Calculated properties

| Crystal | Space group | Case | Method | Remark | Result | measured |
|---|---|---|---|---|---|---|
| Ni$_{2}$Ge | P6$_{3}$/mmc, #194 | - | DFT (r2SCAN) | - | a-axis lattice constant 3.980 angstrom; length of lattice vector c 5.036 angstrom; density 9.135 g cm⁻³; average nearest-neighbor distance ⟨d$_{NN}$⟩ 2.371 angstrom | a = 3.95, c = 5.04 Å (NiAs type, composition may deviate from nominal) |
| InSe | Pnnm, #58 | - | mBJ | - | calculated electronic band gap 0.88 eV | InSe (phase not stated): band gap = 1.26 eV (direct) |
| HgPbAsBi | R3m, #160 | - | DFT (PBE) | - | formation energy from the elements 0.18 eV per atom | - |
| SrAg2ZrTe4 | Cmm2 | - | SevenNet-l3i5 (machine-learned potential) | - | formation energy from the elements -0.73 eV per atom | - |
| Hf2S3O | P21 | -1.6% biaxial strain in the (100) plane | PET-MAD-S 1.6 (machine-learned potential) | - | ΔE vs. the undeformed cell 4.653 meV atom⁻¹; mean in-plane stress σ$_{∥}$ (positive = tensile) -2.530 GPa | - |
| GaScO$_{3}$ | R32, #155 | at 4 GPa | PBEsol+D3(BJ) | - | average electron effective mass 0.48 m_0 | - |
| GaAl$_{2}$In$_{3}$P$_{3}$As$_{3}$ | Cm, #8 | - | DFT (PBE) | - | average electron effective mass 0.06 m_0 | - |
| ordered ZnSe$_{0.4}$Te$_{0.6}$ | Cm, #8 | - | HSE06@PBE | - | calculated electronic band gap 1.93 eV | - |
| Cs-I | - | (111) biaxial strain, ε = -1.5% | DFT (PBE) | - | density of states within about 0.2 eV of the Fermi energy 1.268 states/eV per atom; ⟨v$_{F}$⟩ 5.464 10⁵ m/s; ΔE vs. the undeformed cell 0.419 meV atom⁻¹; mean in-plane stress σ$_{∥}$ (positive = tensile) -0.046 GPa | - |
| Al$_{2}$GaInN$_{4}$ | P3m1, #156 | - | r2SCAN+rVV10 | doubtful: it includes the strain energy of another functional's geometry | formation energy from the elements -1.01 eV per atom | - |
| ordered Mg$_{0.5}$Zn$_{0.5}$Se | P3m1, #156 | - | PBEsol+D3(BJ) | - | elastic constant C$_{13}$ 38.93 GPa; elastic constant C$_{33}$ 93.94 GPa; elastic constant C$_{44}$ 14.92 GPa | - |
| NbTi$_{2}$ZrSi$_{8}$ | Pmm2, #25 | - | DFT (r2SCAN) | - | density of states within about 0.4 eV of the Fermi energy 0.327 states/eV per atom | - |
| AlLuLa$_{2}$O$_{6}$ | Cm, #8 | - | DFT (PBE) | - | minimum optical phonon frequency ω$_{min}$ at the Γ point (imaginary modes negative) -128.4 cm^-1 | - |
| Al$_{5}$Nb | P6$_{3}$22, #182 | ε_[0001] = -1.6%, uniaxial | PET-MAD-S 1.6 (machine-learned potential) | - | minimum optical phonon frequency ω$_{min}$ at the Γ point (imaginary modes negative) 127.2 cm^-1 | - |
| MnPS$_{3}$ | C2/m, #12 | - | r2SCAN0 | - | total magnetic moment per atom 0.00 μ_B/atom | - |
| Al$_{3}$GaZn$_{2}$O$_{8}$ | R$\bar{3}$m, #166 | - | HSE06@PBE | - | calculated lowest direct bandgap 5.479 eV | - |
| Ti$_{2}$CO$_{2}$ | I$\bar{4}$m2, #119 | - | PBE+D3(BJ) | - | formation energy from the elements -1.78 eV per atom | - |
| PtFeSe$_{2}$ | P$\bar{3}$m1, #164 | - | MACE-MPA-0 (machine-learned potential) | - | minimum optical phonon frequency ω$_{min}$ at the Γ point (imaginary modes negative) -43.37 cm^-1 | - |
| double perovskite TiCa$_{2}$SiO$_{6}$ | - | (001) biaxial strain, ε = +4.5% | DFT (PBEsol) | - | volume per atom 10.8 Å³ per atom | unstrained TiCa2SiO6 (Fm-3m): volume = 10.17 Å³/atom (diffraction) |
| ordered Hf$_{0.5}$Ti$_{0.5}$O$_{2}$ | Pc, #7 | - | WC | doubtful: it includes the strain energy of another functional's geometry | formation energy from the elements -3.32 eV per atom | Hf0.5Ti0.5O2 (orthorhombic alpha-PbO2 type, disordered, Pbcn): formation enthalpy = -3.513 eV/atom (powder, 298 K, oxide-melt solution calorimetry with tabulated oxide enthalpies) |
| B2 RuAl | Pm-3m | -0.75% biaxial strain in the (111) plane | TPSS | - | density of states within about 0.2 eV of the Fermi energy 0.770 states/eV per atom; ⟨v$_{F}$⟩ 5.666 10⁵ m/s | - |
| GeBi$_{2}$S$_{2}$Te$_{2}$ | Imm2, #44 | with the lattice vectors of GeIn$_{2}$S$_{2}$Te$_{2}$ | DFT (r2SCAN) | - | average nearest-neighbor distance ⟨d$_{NN}$⟩ 2.637 angstrom; average nearest-neighbor distance at the 6-coordinate Bi site 2.898 angstrom | - |
| AlGa$_{5}$Sb$_{6}$ | Cm, #8 | - | DFT (PBE) | - | formation energy from the elements -0.17 eV per atom | - |
| Cr3Fe3Ir2 | P-6m2 | - | SevenNet-l3i5 (machine-learned potential) | - | formation energy from the elements -0.14 eV per atom | - |
| thortveitite (Sc$_{2}$Si$_{2}$O$_{7}$) | - | - | DFT (PBE) | - | density 3.306 g cm⁻³; average nearest-neighbor distance ⟨d$_{NN}$⟩ 1.723 angstrom; a-axis lattice constant 6.551 angstrom; lattice constant b 8.578 angstrom; length of lattice vector c 4.733 angstrom; interaxial angle β in the conventional cell 102.9 ° | density = 3.3 g/cm³ (thortveitite), a = 6.503, b = 8.498, c = 4.682 Å (structure refinement, on the paper's own axes) |
| PdPtCo$_{2}$ | Pmmm, #47 | (001) biaxial strain, ε = -1.5% | DFT-LDA | - | density of states within about 0.2 eV of the Fermi energy 1.225 states/eV per atom; ⟨v$_{F}$⟩ 2.997 10⁵ m/s; spin polarization ratio near the Fermi energy -65.34 %; highest spin moment of any atom 1.751 μ_B | - |
| PdSeO$_{3}$ | - | two-dimensional (2D) nanosheet | hybrid DFT (HSE06) | - | calculated electronic band gap 2.98 eV | - |
| NbLuO$_{4}$ | P$\bar{4}$m2, #115 | - | revPBE | - | calculated electronic band gap 1.38 eV | - |
| HgCd$_{4}$Mg$_{3}$Se$_{8}$ | Pm, #6 | (010) biaxial strain, ε = +1% | SevenNet-0 (machine-learned potential) | - | volume per atom 29.2 Å³ per atom | - |
| ordered In$_{0.5}$Ga$_{0.5}$P | R3m, #160 | - | DFT (PBE) | - | calculated lowest direct bandgap 0.602 eV | In0.5Ga0.5P (alloy, F-43m): band gap = 1.9 eV (298 K, direct, disordered, lattice-matched to GaAs, spectroscopic ellipsometry) |
| LiSbS$_{2}$ | C2/c, #15 | under uniaxial strain of +1.6% in the [010] direction, other dimensions fixed | DFT (PBEsol) | - | average nearest-neighbor distance ⟨d$_{NN}$⟩ 2.583 angstrom | - |
| BiTaK$_{2}$S$_{6}$ | P4/mmm, #123 | - | SevenNet-0 (machine-learned potential) | - | minimum optical phonon frequency ω$_{min}$ at the Γ point (imaginary modes negative) -253.4 cm^-1 | - |